First-principles data

| Compound | Symmetry | Method | Cell volume per atom [Å3/atom] | lab value |
|---|---|---|---|---|
| Pt3RhAl4 | Im-3m | SCAN | 13.7 | - |
| Hf4Zr2AlAs2 | Amm2 | HISS | 19.7 | - |
| WV2O6 | P42/mnm | PBEsol | 10.2 | volume 10.55 Å³/atom (diffraction) |
| Ti4C2GeSn | P-6m2 | r2SCAN+rVV10 | 14.0 | - |